First-principles data

| Compound | Space group | System | Theory | Remark | Result | measured |
|---|---|---|---|---|---|---|
| chalcopyrite AgInSe2 | I-42d | -1.5% uniaxial strain along [110] | DFT-HSE06 | without LO-TO splitting | highest-frequency Γ mode without LO–TO splitting 210 cm⁻¹ | unstrained AgInSe2 (I-42d): highest zone-centre phonon = 219 cm⁻¹ (single crystal, polarised far-infrared reflectivity at room temperature) |
| Al2SeS | R3m | - | DFT-PBEsol | - | Voigt–Reuss–Hill shear modulus 19.40 GPa; VRH-averaged elastic modulus E 47.65 GPa; elastic stiffness c11 107.4 GPa; elastic stiffness c12 27.91 GPa; elastic stiffness c13 7.25 GPa; elastic stiffness c33 26.94 GPa | - |
| SnAl3 | Pm-3m, #221 | - | DFT-r2SCAN | - | bulk resistivity at room temperature 6.8 micro-ohm cm | - |
| Pt3S4Se2 | P3m1, #156 | - | r2SCAN+rVV10 | - | calculated density 8.254 g cm⁻³; average nearest-neighbor distance 2.424 Å; cell parameter a 3.609 Å; cell length c 15.54 Å; mean bond length between the Pt site and its 6 nearest neighbours 2.432 Å | - |
| 27R-SiC | - | -3% [1-100] uniaxial strain | DFT-PBEsol | - | lowest optical phonon frequency at Γ (imaginary shown as negative) 96.08 cm⁻¹ | - |
| MoW2ZrSi8 | Pmmm, #47 | - | DFT-r2SCAN | - | average volume per atom 14.1 Å3/atom | - |
| PtTe2 | P-3m1 | +0.5% uniaxial strain along [11-20] | HSE12+SOC | - | calculated band-gap energy 0.00 eV | PtTe2 (layered 1T, P-3m1): band gap = 0.5 eV (monolayer, scanning tunneling spectroscopy) |
| NbAg3S2TeSe | Cm, #8 | (001) in-plane biaxial strain of +1% | DFT-r2SCAN | - | distance from tellurium to the furthest atom in its first coordination sphere 2.765 Å; perpendicular strain ε⊥ along the (001) normal -0.404 % | - |
| ZnN2 | P6/mmm, #191 | - | DFT-r2SCAN | - | average volume per atom 13.6 Å3/atom | - |
| Sr3Sc2O5Te | P4/mmm | - | DFT-PBEsol | - | elastic stiffness c33 110.3 GPa; elastic stiffness c44 40.96 GPa; Voigt-Reuss-Hill Poisson ratio ν_VRH 0.272; aggregate compressional wave velocity VP 5.517 km/s; polycrystalline transverse sound velocity 3.090 km/s; ΘD (elastic) 398.9 K | - |
| Ta4Ti4SiGe3 | Amm2, #38 | lattice parameters set to Zr4Ta4SiGe3 values | rMS-RPBEl | - | density of states within about 0.4 eV of the Fermi energy 0.633 states/eV per atom | - |
| Ga4Te5Se | P1, #1 | - | PET-OMat-S (machine-learned potential) | - | Voigt–Reuss–Hill shear modulus 15.67 GPa; VRH-averaged elastic modulus E 37.88 GPa; highest Γ-point phonon frequency of the simulation cell 248.3 cm⁻¹; alloy formation enthalpy from the Cc parent compounds Ga2Se3 and Ga2Te3 0.806 meV atom⁻¹; Voigt-Reuss-Hill Poisson ratio ν_VRH 0.209; aggregate compressional wave velocity VP 2.881 km/s | - |
| NaBC | P6_3/mmc, #194 | (0001) in-plane biaxial strain of +3%, no out-of-plane cell relaxation | DFT (LDA) | - | lowest optical phonon frequency at Γ (imaginary shown as negative) 158.2 cm⁻¹; average electronic part of the relative permittivity 9.036; polarization-averaged long-wavelength refractive index 3.006 | - |
| In4As2NP | Cm, #8 | - | DFT-r2SCAN | - | lowest optical phonon frequency at Γ (imaginary shown as negative) 37.09 cm⁻¹ | - |
| BSiPN4 | R3, #146 | - | optPBE-vdW | - | hole effective mass (harmonic mean over directions) 1.203 m0; Voigt–Reuss–Hill shear modulus 86.74 GPa; VRH-averaged elastic modulus E 228.0 GPa; elastic stiffness c11 438.1 GPa; elastic stiffness c12 107.0 GPa | - |
| CuIr | R-3m, #166 | - | DFT (LDA) | without LO-TO splitting | highest-frequency Γ mode without LO–TO splitting 277 cm⁻¹ | - |
| Sn6S2Se3Te | P2/m, #10 | lattice parameters set to Pb6S2Se3Te values | mBEEF | - | calculated band-gap energy 0.00 eV | - |
| Ge2Sn5Si | Cmm2, #35 | - | DFT-HSE06 | - | average volume per atom 31.6 Å3/atom | - |
| Zn6MgSe6Te | R3m, #160 | - | DFT-PBEsol | - | bulk elastic modulus 59 GPa | - |
| B3As2Sb | I-4m2, #119 | +2.25% shear, axes [001] and [110] | DFT-PBEsol | without LO-TO splitting | highest-frequency Γ mode without LO–TO splitting 689 cm⁻¹ | - |
| V3CN2 | Immm, #71 | - | SCAN | - | density of states within about 0.2 eV of the Fermi energy 0.702 states/eV per atom | - |
| GaSrP | P3m1, #156 | - | PET-OMAD-S (machine-learned potential) | - | ΔEf -0.71 eV per atom | - |
| YLaO2H2 | P-4m2, #115 | (1,1) superlattice | HSE12 | - | average volume per atom 13.5 Å3/atom | - |
| SnPb3S3Se | R3m | - | MACE-MPA-0 (machine-learned potential) | - | ΔEf -0.51 eV per atom | - |
| Zn2HgMgSe4 | P-4m2, #115 | - | PET-OMat-S (machine-learned potential) | without LO-TO splitting | highest-frequency Γ mode without LO–TO splitting 303 cm⁻¹ | - |
| InB4N5 | Imm2, #44 | - | DFT-PBEsol | - | calculated band-gap energy 1.74 eV | - |
| Zn2SiO4 | I-42d, #122 | P = 9 GPa | HSE06+BSE | - | refractive index at 589 nm including excitonic effects 1.832 | Zn2SiO4 (willemite) at ambient pressure: refractive index = 1.691 (natural mineral) |
| Sc2S | P4/nmm | +1.5% biaxial strain in the (100) plane | DFT-r2SCAN | - | lowest optical phonon frequency at Γ (imaginary shown as negative) 109.9 cm⁻¹ | - |
| AgAuCaSr | F-43m, #216 | - | DFT-HSE06 | - | elastic stiffness c44 13.60 GPa; Voigt-Reuss-Hill Poisson ratio ν_VRH 0.322; aggregate compressional wave velocity VP 2.902 km/s; polycrystalline transverse sound velocity 1.488 km/s; ΘD (elastic) 164.6 K | - |
| NaSe | P6_3/mmc, #194 | - | PBE0 | - | calculated band-gap energy 2.11 eV | - |
| VSi5C6 | P3m1, #156 | - | DFT-PBEsol | - | ΔEf -0.14 eV per atom | - |
| Pt5Se6Te4 | P3m1, #156 | +2.25% [11-20] uniaxial strain | HSE06+D3(BJ) | - | calculated band-gap energy 0.00 eV | - |